Computed values

| crystal | symmetry | system | theory | remark | result | measured |
|---|---|---|---|---|---|---|
| AgLaSb2 | P4/nmm | - | r²SCAN+rVV10 | - | volume 26.4 Å³ per atom | - |
| B1 lead selenide | - | - | r2SCAN meta-GGA | - | volume 29.5 Å³ per atom | volume 28.67 Å³/atom (298 K, diffraction) |
| chalcopyrite copper indium sulfide | - | - | DFT (PBE) | without LO-TO splitting | top optical phonon 301 cm⁻¹ | highest zone-centre phonon 328 cm⁻¹ (infrared spectroscopy) |
| LaPO4 | P21/c | on the r2SCAN+rVV10 structure | r2SCAN meta-GGA | - | electronic permittivity 3.36 | - |